wurtzite BP (P63mc), at 2.5 GPa
functional: LDA
wavenumber of the lowest-lying optical phonon at the Brillouin zone centre (negative if imaginary): 211.9 cm^-1
mean electronic dielectric constant ε∞: 9.152
experimental value: BP (F-43m) at ambient pressure: electronic permittivity 7.8 (300 K)

cubic CsO4Cl (F-43m), ε_[110] = -0.5%, uniaxial
functional: PBE
remark: doubtful
directionally averaged hole effective mass (harmonic mean): 4.226 m0

rhombohedral ordered Si0.5Ge0.5 (R3m), biaxially strained by +2.4% in the (0001) plane
functional: GFN1-xTB (tight binding)
energy difference ΔE with respect to the unstrained lattice: 12.17 meV/atom
direction-averaged in-plane stress σip (positive for tension): 3.365 GPa

NbSe2, sheet, on the lattice of MoSe2
functional: PBE
remark: without LO-TO splitting
ω_max(Γ): 310 cm^-1

tetragonal CdSn2ZnO4 (P4mm)
functional: r2SCAN
remark: doubtful: it includes the strain energy of another functional's geometry
ΔEf: -1.2 eV atom⁻¹

GeBiSbTe4 (I-4m2)
functional: HSE06
calculated band gap: 0.0 eV
experimental value: GeBiSbTe4 (trigonal, R-3m): band gap 0.2 eV

monoclinic KNaH2S2 (Pm)
functional: PBE
incompressibility: 10 GPa

rhombohedral GaB3SbN3 (R3m)
functional: PET-OMat-S (machine-learned potential)
remark: without LO-TO splitting
ω_max(Γ): 1250 cm^-1

rhombohedral BaB2ZrO6 (R-3), biaxially strained by -3% in the (0001) plane
functional: PBEsol
remark: doubtful
directionally averaged hole effective mass (harmonic mean): 2.533 m0

4H-Au (P63/mmc)
functional: vdW-DF2
V/N: 21 A^3/atom
experimental value: Au (Fm-3m): volume 16.88 Å³/atom (293 K, diffraction)

monoclinic Pb5CdTe6 (C2/m)
functional: PBE
lattice parameter along the a axis: 23.84 Å
cell length b: 4.597 Å
lattice parameter c: 7.955 Å
density ρ: 7.730 g/cm3
mean NN distance: 3.199 Å
cell angle beta (conventional cell): 109.4 degrees

rhombohedral BiAlO3, -2.25% biaxial (0001) strain at constant perpendicular cell length
functional: r²SCAN+D4
directionally averaged hole effective mass (harmonic mean): 1.509 m0
energy difference ΔE with respect to the unstrained lattice: 17.53 meV/atom
direction-averaged in-plane stress σip (positive for tension): -11.52 GPa

W2Se3Te (Pmn21)
functional: HSE06
calculated band gap: 1.3 eV

trigonal HfSnS2Se2 (P3m1)
functional: PBE+D3(BJ)
V/N: 24 A^3/atom

cubic GaSb (F-43m), fixed InSb cell
functional: RPBE+D3
remark: doubtful
Hill shear modulus: 21.96 GPa
modulus of elasticity (Hill average): 44.98 GPa
elastic stiffness constant C11: 38.95 GPa
elastic stiffness constant C12: 4.16 GPa
elastic stiffness constant C44: 25.66 GPa
ν (Hill average): 0.024
experimental value: unstrained GaSb (sphalerite, F-43m): Young's modulus 76 GPa, Poisson's ratio 0.3; unstrained GaSb (zincblende, F-43m): shear modulus 35.4 GPa (isotropic polycrystal average)

Si3C2Ge (P3m1)
functional: PET-MAD-S 1.6 (machine-learned potential)
remark: doubtful: it includes the strain energy of another functional's geometry
ΔEf: 0.2 eV atom⁻¹

tetragonal BiSi2NbO8 (I-4m2)
functional: PBE
V/N: 12 A^3/atom

orthorhombic NaY2Zn8In (Pmm2), ε_[001] = +1.6%, uniaxial
functional: LDA
calculated band gap: 0.0 eV

W3Mo (P2/m), +4.5% shear strain between [001] and [010]
functional: EAM (force field)
energy difference ΔE with respect to the unstrained lattice: 14.82 meV/atom
shear stress τ: 6.659 GPa

orthorhombic MnCoPt2Ni4 (Pmm2)
functional: PET-OMat-S (machine-learned potential)
ΔEf: -0.1 eV atom⁻¹

TlBr, sheet, +1.6% biaxial strain in its plane
functional: HSE06@PBE
calculated band gap: 3.9 eV

C15 MgCu2
functional: PBEsol
wavenumber of the lowest-lying optical phonon at the Brillouin zone centre (negative if imaginary): 111.9 cm^-1

TiPdSi2 (Pmn21), -1% uniaxial strain along [001]
functional: PBEsol
lattice parameter along the a axis: 3.919 Å
cell length b: 5.749 Å
lattice parameter c: 4.991 Å
density ρ: 6.216 g/cm3
mean NN distance: 2.515 Å
smallest first-neighbour distance of silicon: 2.491 Å

Bi2RuAlO6 (R-3)
functional: HSE06
largest local spin magnetic moment μ_spin: 0.760 μB

monoclinic AuAlSb4O12 (P2/m), biaxially strained by +1.6% in the (010) plane
functional: AM05
remark: doubtful
DOS within ~0.4 eV of EF: 0.099 states/eV per atom

tetragonal TeMoO6 (P4/mbm)
functional: PBE
conduction-band effective mass: 0.18 m0

orthorhombic SiO2 (Pna21), +3% biaxial (001) strain at constant perpendicular cell length
functional: PET-MAD-S 1.6 (machine-learned potential)
energy difference ΔE with respect to the unstrained lattice: 4.109 meV/atom
direction-averaged in-plane stress σip (positive for tension): 1.449 GPa

trigonal HfSn3S7Se (P3m1), P = 3 GPa
functional: PBE+D3(BJ)
(V − V0)/V0: -7.113 %

monoclinic In5GaAl2N6Sb2 (Pm)
functional: HSE06
calculated band gap: 0.0 eV

monoclinic Mn2AlSb (P21), fixed Mn2AlAs cell
functional: LAK
magnetic moment: 1.2 μB/atom

tetragonal Cd3BN3 (P4/mmm)
functional: PBEsol
lattice parameter along the a axis: 3.298 Å
lattice parameter c: 8.480 Å
density ρ: 7.024 g/cm3
mean NN distance: 1.889 Å
smallest first-neighbour distance of boron: 1.357 Å
maximum distance from B to its first-shell neighbors: 1.357 Å

Fe4CoPd2Ni (R3m)
functional: EAM (force field)
V/N: 12 A^3/atom